DFT results

Within DFT-PBEsol, cubic SnHfSr<sub>2</sub>O<sub>6</sub> [Fm-3m] is found to have a cell volume per atom of 13.6 Å³/atom.

tetragonal AuCo<sub>2</sub> [I4/mmm] was studied in SevenNet-0 (machine-learned potential), where its cell volume per atom equals 13.5 Å³/atom.

cubic spinel In<sub>2</sub>ZnO<sub>4</sub> was studied in PBE+D3 (remark: doubtful), where its cell volume per atom equals 13.0 Å³/atom.

rhombohedral HgMnSSe [R3m] was studied in PET-OMat-S (machine-learned potential) (remark: not the ground state), where its cell volume per atom equals 26.3 Å³/atom.

Within GFN1-xTB (tight binding), Ge3C [P3m1] (+1.2% biaxial strain in the (10-10) plane) is found to have a cell volume per atom of 18.6 Å³/atom.

Within rVV10, α-BeCl<sub>2</sub> (+2.4% isotropic strain within the (001) plane) is found to have a cell volume per atom of 22.4 Å³/atom. In the lab, unstrained BeCl2 (Ibam) shows a volume of 22.58 Å³/atom (diffraction).

Within rev-vdW-DF2, monoclinic TaW<sub>2</sub>NbSi<sub>5</sub> [Cm] is found to have a cell volume per atom of 15.0 Å³/atom.

Within DFT-PBEsol, B2 YAu [Pm-3m] is found to have a cell volume per atom of 22.0 Å³/atom. When it is measured, the volume is 22.54 Å³/atom (diffraction).